DFT results

compound	symmetry	system	functional	remark	result	measured
Li3CuO3	P42/mnm	(101) surface	r²SCAN+U	-	ionization energy 5.0 eV	-
Na4ZnTeO6	C2	-	HSE06, with r²SCAN's spin-orbit correction	-	calculated band gap in the photodiode 4.05 eV	-
alpha-copper(II) orthovanadate	P-1	-	r²SCAN+U	-	free path beyond which half of the heat is carried at 300 K by the Boltzmann equation in r2SCAN+U 6.7 nm; share of the heat-carrying phonons' scattering that is by four-phonon collisions at 300 K by the Boltzmann equation in r2SCAN+U 22.7 %	-
hexagonal yttrium indium oxide	P6_3cm	-	Boltzmann equation in r²SCAN	-	share of the lattice thermal conductivity that is tunnelling between modes in r2SCAN at 300 K 4.37 %; ratio of the best direction's lattice thermal conductivity to the worst's at 300 K by the Boltzmann equation in r2SCAN 1.10; lattice thermal conductivity in its worst direction at 300 K by the Boltzmann equation in r2SCAN 12.12 W/(m K); mean width of the phonons, as a share of their frequency, in r2SCAN at 300 K 1.8 %; mean lattice thermal conductivity at 300 K by the Boltzmann equation in r2SCAN 12.52 W/(m K)	-
AgAlSnS4	I-4	element: S, hole: whole	r²SCAN, with a whole hole	-	first inflection of the S K edge with a whole hole 2470.4 eV; first peak of the S K edge with a whole hole 2470.9 eV; cross-section at the first peak of the S K edge with a whole hole 0.115 Mb; tallest peak of the S K edge with a whole hole 2473.5 eV	-
DyCo3Si2	P6/mmm	-	r2SCAN	4f moments left out	net moment 0.0 μB/atom	-
Sc8O3N2	C2/m	no spin	r2SCAN	-	energy of formation -2.0 eV/atom	-
Li2PtH6	Fm-3m	-	HSE06	-	calculated least direct gap 5.63 eV	-
Cs4P2Se9	C2/c	-	r²SCAN+rVV10	-	energy of formation -0.8 eV/atom	-
HfMn6Ge6	P6/mmm	(10-11) surface	r2SCAN	-	surface energy 1.5 J/m2	-
cadmium telluromolybdate	P-42_1m	-	r²SCAN, of the electrons alone, at long wavelengths	-	refractive index 2.101; birefringence 0.239	size of the birefringence = 0.2219 (at 1546.7 nm, optically negative, ordinary less extraordinary index)
ZnRuO4	P2/c	-	r2SCAN	-	density 6.01 g/cm³; energy above competing phases 45 meV/atom; cohesive energy 4.31 eV/atom	-
Ag2CdSnSe3S	Cm	-	r²SCAN+rVV10	-	volume 27 Å³/atom	-
Cu2ZnSiTeS3	Cm	-	r²SCAN+rVV10	-	volume 20 Å³/atom	-
hexagonal C40 titanium disilicide	-	(10-11)-oriented surface	r2SCAN	-	work function 4.6 eV	TiSi2 (Fddd): work function = 3.95 eV
Fe8Ga	I4/mmm	-	phonons alone in PBEsol, with the spins held in order, at 300 K	-	phonon-limited mean free path of electrons at 300 K 6.27 nm; phonon-limited resistivity at 300 K 20.17 μΩ cm	-
ordered Mg0.5Cd0.5Se0.5S0.5	Pna2_1	temperature: 600, bands: hse06, carriers: electrons, doping: 19	phonons at Γ and the response to a field (r²SCAN)	-	static permittivity, as AMSET was given it 7.9; polar phonon's effective energy 34 meV	-
Ba2ZnWO6	Fm-3m	temperature: 300, mass of: W, mass: 92.9	Boltzmann equation in r²SCAN, with W's mass set to 92.9	-	share of the lattice thermal conductivity that is tunnelling between modes at 300 K by the Boltzmann equation in r2SCAN, with one element's mass changed 8.00 %; share of the heat-carrying phonons' scattering that is by four-phonon collisions at 300 K by the Boltzmann equation in r2SCAN, with one element's mass changed 11.6 %; free path beyond which half of the heat is carried at 300 K by the Boltzmann equation in r2SCAN, with one element's mass changed 11.5 nm; lattice thermal conductivity along a at 300 K by the Boltzmann equation in r2SCAN, with one element's mass changed 4.31 W/(m K); lattice thermal conductivity along b at 300 K by the Boltzmann equation in r2SCAN, with one element's mass changed 4.31 W/(m K); lattice thermal conductivity along c at 300 K by the Boltzmann equation in r2SCAN, with one element's mass changed 4.31 W/(m K)	-
Sr3Pd2Au3	Cmcm	-	PBEsol	-	net moment 0.0 μB/atom	-
ordered CuGa0.5Al0.5TeS	C2	-	derived from AMSET without the carriers' screening of phonons (r²SCAN's bands fitted to HSE06's, with spin-orbit coupling), and from the phonons' Boltzmann equation (r²SCAN)	-	peak figure of merit with electrons at 900 K for the lattice scaled from 300 K 0.54	-
HfH2Te	R-3m	-	a fit to the RPA's screening (on r²SCAN's bands)	-	inverse range of the screening 1.30 Å⁻¹	-
MgAl2SnAs4	I-42m	-	r²SCAN+rVV10	-	net moment 0.0 μB/atom	-
palladium sulfide	P4_2/mmc	(100)-oriented surface	r2SCAN	-	surface energy 0.9 J/m2	-
AlGeO3	P-31m	-	HSE06, of the electrons alone, at long wavelengths	-	birefringence 0.083; refractive index 1.790	-